Simulation summary

orthorhombic Fe4CoNi2 in Fmm2, no. 42, +3% biaxial strain in the (001) plane by DFT-r2SCAN -> DOS within ~0.2 eV of E_F 0.707 states/eV per atom, near-E_F spin polarization -60.85 %, largest single-site spin moment (m_max) 2.986 μB, E_strained − E_unstrained 20.13 meV/atom, mean biaxial stress (tension positive) 8.278 GPa
orthorhombic Fe2CoNiGe8 in Immm, no. 71, -1.6% biaxial strain in the (010) plane by DFT-HSE06 -> DOS within ~0.4 eV of E_F 0.181 states/eV per atom, near-E_F spin polarization 26.41 %, largest single-site spin moment (m_max) 1.364 μB
monoclinic CaPbHgO2Cl2 in Cm, no. 8 by WC -> cell volume per atom 20.3 A^3/atom
Pt2CuAl4 in I4/mmm by PET-OMat-S (machine-learned potential) -> E_f -0.39 eV/atom
CrB-type NbB in Cmcm, +2% uniaxial strain along [100] by DFT-r2SCAN -> cell volume per atom 11.5 A^3/atom; vs experiment: unstrained NbB (Cmcm): volume 11.39 Å³/atom (diffraction)
C8H6S2 in P21/c, -1.5% uniaxial strain along [001] by HLE17 -> electron band mass 3.76 m₀
tetragonal Nb5Te4 in I4/m, no. 87, +2.25% shear strain between [001] and [100] by DFT-r2SCAN -> average nearest-neighbor distance ⟨d_NN⟩ 2.806 Å, min. Te–1NN distance 2.789 Å, maximum distance from Te to its first-shell neighbors 3.019 Å
TaMo6Cr in Cmmm by SevenNet-0 (machine-learned potential) -> E_f -0.06 eV/atom
Fe10CoPd in C2/m, +2% uniaxial strain along [010] by DFT-r2SCAN -> DOS within ~0.4 eV of E_F 0.543 states/eV per atom, near-E_F spin polarization -53.04 %, largest single-site spin moment (m_max) 3.029 μB, E_strained − E_unstrained 1.814 meV/atom, axial stress under uniaxial loading (tensile positive) 2.292 GPa
CaMg2Co in Cmcm by DFT-PBEsol -> DOS within ~0.2 eV of E_F 0.667 states/eV per atom
monoclinic La3Zn2Hg4 in C2/m, no. 12, on the lattice of La3Zn2In4 by vdW-DF2 -> DOS within ~0.2 eV of E_F 1.002 states/eV per atom
Na2YSbO4 in P2/m by optB88-vdW -> hole conductivity effective mass (directional harmonic mean) 0.975 m₀
YIr2In in P63/mmc by MACE-MPA-0 (machine-learned potential) -> polycrystalline shear modulus in the Voigt-Reuss-Hill approximation 40.74 GPa, isotropic Young's modulus in the Voigt–Reuss–Hill (VRH) scheme 110.7 GPa, second-order elastic constant C11 179.2 GPa, second-order elastic constant C12 115.7 GPa, second-order elastic constant C13 101.2 GPa, second-order elastic constant C33 177.6 GPa
orthorhombic MnRu8Pt2Pd in Amm2, no. 38 by r²SCAN+rVV10 (remark: not the ground state) -> total magnetic moment per atom 0.24 μB/atom
orthorhombic CoRuCrO4 in Imma, no. 74 by PBE+U -> lattice parameter a 5.673 Å, cell parameter along the b axis 6.118 Å, cell length c 8.803 Å
In5AlAs2P4 in P1, +1% biaxial strain in the (010) plane by DFT-PBEsol -> electron band mass 0.05 m₀
rhombohedral La2AlTe in R-3m, no. 166 by DFT-r2SCAN -> DOS within ~0.2 eV of E_F 0.521 states/eV per atom, average electron speed at the Fermi level 4.254 10⁵ m/s, polycrystalline shear modulus in the Voigt-Reuss-Hill approximation 22.63 GPa, isotropic Young's modulus in the Voigt–Reuss–Hill (VRH) scheme 58.81 GPa, second-order elastic constant C11 74.08 GPa, second-order elastic constant C12 24.65 GPa
orthorhombic TiMnFePt in Pmmm, no. 47, +2.4% uniaxial strain along [001] by PBEsol+DMFT -> largest long-lived d-shell local moment in the paramagnetic state 3.278 μB, largest instantaneous d-shell magnetic moment 3.496 μB
monoclinic ordered Sn0.6Ge0.4 in Cm, no. 8, +2.4% shear strain between [100] and [010] by HSEsol -> calculated E_g 0.00 eV
tetragonal Ti5Cu4Pt in P4/mmm, no. 123 by DFT-r2SCAN -> calculated E_g 0.00 eV
hexagonal YSiGe in P63/mmc, no. 194 by r²SCAN+SOC -> DOS within ~0.4 eV of E_F 0.507 states/eV per atom, energy relative to the P6/mmm ordering 6.162 meV/atom
rhombohedral BaPdC2O6 in R-3m, no. 166 by LAK (remark: doubtful: it includes the strain energy of another functional's geometry) -> E_f -1.72 eV/atom
tetragonal Hf2MnPt9 in P4/mmm, no. 123, spins ferromagnetic by DFT-r2SCAN -> total magnetic moment per atom 0.41 μB/atom
orthorhombic Zr2Ti2Zn in Cmmm, no. 65 by PET-OMat-S (machine-learned potential) -> cell volume per atom 19.2 A^3/atom
Co7Ge in Fm-3m by SCAN+rVV10 (remark: doubtful: it includes the strain energy of another functional's geometry) -> E_f -0.08 eV/atom
Mg2AlBiO6 in R3 by HSE06+BSE -> binding energy of the lowest Q = 0 exciton 0.523 eV, lowest bright exciton energy 2.479 eV
monoclinic CoRuCu16 in C2/m, no. 12 by HSE12s -> DOS within ~0.4 eV of E_F 0.248 states/eV per atom, near-E_F spin polarization -12.64 %, largest single-site spin moment (m_max) 1.986 μB
monoclinic C2As2F12N2Te4 in P21/c, no. 14, at 4 GPa by HSE06+D3(BJ) (remark: doubtful) -> hole conductivity effective mass (directional harmonic mean) 2.013 m₀
SrPb2Te3 in P-3m1 by DFT-r2SCAN -> hole conductivity effective mass (directional harmonic mean) 0.267 m₀
orthorhombic CoNiAu2Sn8 in Pmmm, no. 47 by N12 -> DOS within ~0.4 eV of E_F 0.492 states/eV per atom
tetragonal Sr2NiO2Br2 in I4/mmm, no. 139, spins alternating (101) planes by r²SCAN+D3(BJ) -> total magnetic moment per atom 0.00 μB/atom
orthorhombic CdTe in Pnma, no. 62, on the lattice of HgTe by rev-vdW-DF2 -> calculated minimum vertical band gap 0.847 eV; vs experiment: unstrained CdTe (F-43m): band gap 1.5 eV (bulk)